Simulation summary

PBE+U predicts that GdVO4 [I41/amd] has an incompressibility of 119 GPa. In the lab, it shows a bulk modulus of 114.6 GPa (powder, ultrasonic measurements).

r²SCANh predicts that perovskite BaSnO3 has an incompressibility of 165 GPa. Measurements on BaSnO3 (Pm-3m) find a bulk modulus of 146 GPa (cubic, ceramic).

PBE+D3 predicts that body-centered cubic Na has an incompressibility of 9 GPa. As measured, it has a bulk modulus of 6.8 GPa (isothermal).

HSE06 gives NaBrO3 [P213] an incompressibility of 27 GPa. In experiments on it, the bulk modulus is 29.96 GPa (cubic, single crystal, 298 K, Hill average of single-crystal constants, adiabatic, ultrasonic pulse).

PBE+U gives rutile CoF2 an incompressibility of 98 GPa. In experiments on it, the bulk modulus is 110.41 GPa (rutile, 298 K, adiabatic, Hill average from single-crystal elastic constants, ultrasonic pulse).

AM05 gives LiH [Fm-3m] an incompressibility of 35 GPa. In experiments on it, the bulk modulus is 34.24 GPa (B1 (NaCl type)).

HSE06 predicts that NaCl-type YbSe has an incompressibility of 49 GPa. When YbSe (Fm-3m) is measured, the bulk modulus is 61 GPa.

HSEsol predicts that C15 YAl2 has an incompressibility of 88 GPa. Experiment gives YAl2 (Fd-3m) a bulk modulus of 80 GPa.